Calculated properties

ZrSn2S4Te2 [P-3m1], at 6 GPa by HSE06 -> calculated E_gap 0.00 eV
AuAgV6 [Pm-3] by r2SCAN -> cell volume per atom 14.2 Å³ per atom
RuSi [Pmmn] by MS-B86bl -> calculated E_gap 0.00 eV [expt.: RuSi (P213): band gap = 0.31 eV (activated resistivity)]
W2ZrTa3C3 [P3m1] by HSE06 -> E_form -0.52 eV/atom
PbSr5Se6 [P-31m] by GAM -> elastic-constant Debye temperature TD 226.2 K
AlIr5 [P4/mmm] by HSE06 -> cell volume per atom 14.4 Å³ per atom
ordered Cd0.25Hg0.75S0.5Te0.5 [R3m] by SevenNet-0 (machine-learned potential) -> E_form -0.21 eV/atom
Bi-IV [Cmce] by HSE06 -> cell volume per atom 31.6 Å³ per atom [expt.: Bi (R-3m): volume = 35.07 Å³/atom (78 K, diffraction)]
Ga2CuPtSr [P4/nmm], (001) biaxial strain, ε = +1% by HSE06 -> calculated E_gap 0.00 eV
Fe7Ni [Pmmm], -2% biaxial strain in the (100) plane by PET-OMat-S (machine-learned potential) -> total energy per atom referenced to zero strain 4.651 meV per atom, mean in-plane stress σ∥ (positive = tensile) -3.121 GPa
Al4IrCeSi2 [P4/mmm] by PBEsol -> spin polarisation near the Fermi level 24.00 %, largest atomic spin magnetic moment 0.151 Bohr magnetons [expt.: ordered moment = 1.41 μB (tetragonal KCu4S3 type, for Ce, 3.2 K, neutron powder diffraction)]
NbMoSeTe3 [P3m1] by SOGGA (remark: doubtful: it includes the strain energy of another functional's geometry) -> E_form -0.44 eV/atom
Zr4BaO9 [Pmmn] by r2SCAN -> E_form -3.65 eV/atom
Ag2Ca [Imma], (001) biaxial strain, ε = -2% by r2SCAN -> a-axis lattice constant 4.588 Å, lattice parameter b 7.147 Å, lattice constant c 8.306 Å, mass density 6.238 g cm⁻³, nearest-neighbor distance averaged over all atoms 2.895 Å, shortest Ca–neighbor distance in the first coordination shell 3.210 Å [expt.: Ag2Ca (Imma): a = 4.68, b = 7.26, c = 8.14 Å (diffraction, on the paper's own axes)]
AlGa2B2As5 [P1] by MACE-MPA-0 (machine-learned potential) -> polycrystalline longitudinal elastic wave velocity vl 4.999 km/s, transverse sound velocity vt of the polycrystalline aggregate 2.744 km/s, elastic-constant Debye temperature TD 338.8 K
VSi2C3 [Cmc2_1], Cmc21 configuration, 44% heteroatomic pairs by PBEsol -> total magnetic moment per atom 0.15 μB/atom
GaMn2AgTe4 [I-42m] by PBEsol (remark: not the ground state) -> density of states N(E) averaged over approximately EF ± 0.2 eV 0.201 states/eV per atom, spin polarisation near the Fermi level -12.57 %, largest atomic spin magnetic moment 4.166 Bohr magnetons
MnCo [P4/mmm] by PBEsol+DMFT -> maximum PM-phase persistent d-shell moment 1.144 Bohr magnetons, largest instantaneous d-electron local moment 2.317 Bohr magnetons, quasiparticle mass enhancement 2.277
PtRh2Sc3 [P4/mmm], (001) biaxial strain, ε = -1% by v2-sregTM (remark: doubtful: the k-mesh, or the interpolation on it, may be too coarse) -> density of states N(E) averaged over approximately EF ± 0.2 eV 0.426 states/eV per atom
Al3Pd2 [P6_3/mmc], at 6 GPa by r2SCAN -> cell volume per atom 16.2 Å³ per atom
Sn4CdSe2Te3 [R3m] by r2SCAN -> E_form -0.35 eV/atom
TaCo4Ga3 [I4/mmm] by WC -> density of states N(E) averaged over approximately EF ± 0.2 eV 0.380 states/eV per atom, spin polarisation near the Fermi level 41.01 %, largest atomic spin magnetic moment 0.593 Bohr magnetons
Pd3Cu5Co [Imm2] by PBEsol+DMFT -> maximum PM-phase persistent d-shell moment 1.759 Bohr magnetons, largest instantaneous d-electron local moment 1.901 Bohr magnetons
In2Y6O [Fm-3m] by AM05 -> calculated E_gap 0.00 eV